Computed values

[DFT (r2SCAN)] PbMgCs2 [Cmcm], neutral Pb vacancy (V_Pb), 32-atom supercell, referenced to the pure elements: energy of formation = 2.10 eV
[DFT (r2SCAN)] Ba2SrCa [F-43m], (110) surface, 13.3 Å film: E_vac − EF = 2.54 eV
[HSE06+D3] V2Pd3S8 [P-3m1], isolated sheet, number of layers: 3: ionization energy = 7.39 eV
[hybrid DFT (HSE06)] wurtzite-derived Mg2PN3, Se incorporated on the P sublattice (Se_P), 1 in every 6 substituted: energy of substitution = 7.11 eV
[DFT (PBEsol)] Zn2Au2Pd5 (001) [C2/m], d_slab = 11.3 Å: E_vac − EF = 5.15 eV
[WC] Ti2NiPd [Cmmm]: electronic DOS in a window of about ±0.4 eV centered on the Fermi energy = 1.254 states/eV per atom
[r2SCAN+D3(BJ)] TeO3 [R-3c], Se substituting for Te, 1 in 8: computed width of the largest electronic gap close to EF = 1.747 eV, computed ε(lowest unoccupied) − ε(highest occupied) = 1.747 eV [observed: undoped TeO3 (R-3c): optical gap = 3.1 eV (at an unstated temperature, by diffuse reflectance)]
[DFT (r2SCAN)] C49 HfGe2: lattice constant a = 3.787 angstrom, cell length b = 15.05 angstrom, c-axis length = 3.746 angstrom, crystal density = 10.07 g/cc, ⟨dNN⟩ = 2.668 angstrom, shortest nearest-neighbor distance = 2.583 angstrom [observed: a = 3.815, b = 15.004, c = 3.78 Å (diffraction, on the paper's own axes)]
[DFT (r2SCAN)] Be2ZnSe3 [Cc], Sb substituting for Se (site 1 of 3), 1 in 18: lattice constant a = 6.585 angstrom, cell length b = 11.41 angstrom, c-axis length = 6.505 angstrom, mean distance between the dopant and its 4 nearest neighbours = 2.475 angstrom, ΔV/V (per-atom volumes) = 1.593 %
[PET-OMat-S (machine-learned potential)] Al3InP4 [Pmm2]: volume = 22.1 Å³ per atom
[DFT (r2SCAN)] Zr2WTi2C5 [R-3m], P substituting for C (next to 6 Ti), 1 in 20: energy of substitution = 0.44 eV
[DFT (PBEsol)] Cu4RhSc [F-43m], Lu incorporated on the Sc sublattice (Lu_Sc), 1 in every 4 substituted: energy of substitution = 0.01 eV
[hybrid DFT (HSE06)] Rb3TeF [Pm-3m], Sb incorporated on the Te sublattice (Sb_Te), 1 in every 7 substituted: computed width of the largest electronic gap close to EF = 1.991 eV, computed ε(lowest unoccupied) − ε(highest occupied) = 0.000 eV, M_tot per cell = 1 μB, largest local magnetic moment (spin contribution) = 0.722 μB
[DFT-LDA] In3AlAs4 [P3m1], neutral As-on-Al antisite, 32-atom cell, from the pure elements (remark: doubtful: it includes the strain energy of another functional's geometry): energy of formation = 1.75 eV
[hybrid DFT (HSE06)] CaAgGa4 [C2/m], (110) surface, 15.3 Å film: electronic DOS in a window of about ±0.2 eV centered on the Fermi energy = 0.307 states/eV per atom
[DFT-LDA] Zn2Ni3Ti (110) [P4/mmm], d_slab = 7.7 Å: electronic DOS in a window of about ±0.2 eV centered on the Fermi energy = 0.681 states/eV per atom
[SevenNet-l3i5 (machine-learned potential)] SnSc5Te5 (010) [C2/m], d_slab = 8.7 Å: E_surf = 0.31 J/m2
[DFT (r2SCAN)] ScMgS2 [R-3m], neutral S self-interstitial (S_i), 28-atom supercell, referenced to the pure elements: energy of formation = 1.76 eV
[hybrid DFT (HSE06)] NiCo3 (100) [Pmmn], d_slab = 4.0 Å: computed bandgap energy = 0.00 eV
[rev-vdW-DF2] Ge2SeTe [P21/m], isolated sheet, number of layers: 2: energy of cleavage = 0.49 J/m2
[DFT (r2SCAN)] PtCoNiCu3 [Cm]: volume = 12.1 Å³ per atom
[DFT (PBEsol)] AlIrTiMg (110) [F-43m], d_slab = 17.5 Å: E_vac − EF = 4.13 eV
[DFT (r2SCAN)] IrRu3 (100) [Pmmn], d_slab = 4.3 Å: ⟨dNN⟩ = 2.531 angstrom, slab thickness d between the centres of the outermost atoms = 2.039 angstrom, shortest nearest-neighbor distance = 2.503 angstrom
[hybrid DFT (HSE06)] BaCeN2 [P63/mmc]: computed direct band gap = 1.639 eV
[PBEsol+DMFT] Mn3N, (11-20) surface slab, thickness of about 8 Å, with substitution of the outermost Mn by Fe: largest persistent d-electron local moment in the paramagnet = 2.269 μB, maximum short-time (τ = 0) d-shell moment = 2.605 μB
[r2SCAN+SOC] Y3Si (010) [Pnma], d_slab = 13.6 Å: electronic DOS in a window of about ±0.2 eV centered on the Fermi energy = 1.078 states/eV per atom
[hybrid DFT (HSE06)] HgCd2S3 [Cm], Cl incorporated on the S sublattice (Cl_S) (site 2 of 6), 1 in every 18 substituted: computed width of the largest electronic gap close to EF = 1.413 eV, computed ε(lowest unoccupied) − ε(highest occupied) = 0.000 eV
[DFT (r2SCAN)] CaRbH2F [P4/mmm], Sb incorporated on the Ca sublattice (Sb_Ca), 1 in every 6 substituted: lattice constant a = 4.408 angstrom, c-axis length = 4.634 angstrom, mean distance between the dopant and its 6 nearest neighbours = 2.459 angstrom, ΔV/V (per-atom volumes) = -0.300 %
[DFT (PBEsol)] ZrF4 (001) [P21/c], d_slab = 11.5 Å: ionization energy = 9.96 eV
[DFT (r2SCAN)] Hf6InN [R-3]: lattice constant a = 8.466 angstrom, c-axis length = 7.593 angstrom, crystal density = 12.68 g/cc, ⟨dNN⟩ = 2.342 angstrom, shortest nearest-neighbor distance = 2.233 angstrom
[optB88-vdW] Ag2Au2La [I4/mmm]: heat of formation = -0.43 eV/atom
[DFT-LDA] K2NaInAs2 [C2/c], neutral K-on-In antisite, 24-atom cell (remark: doubtful: the moment doesn't fit the electron count, so bands are partly filled on this k-mesh): computed width of the largest electronic gap close to EF = 0.529 eV, computed ε(lowest unoccupied) − ε(highest occupied) = 0.000 eV